First-principles data

orthorhombic holmium cobaltite by PBEsol -> V/N 10.0 A^3/atom; vs experiment: volume 10.27 Å³/atom (diffraction)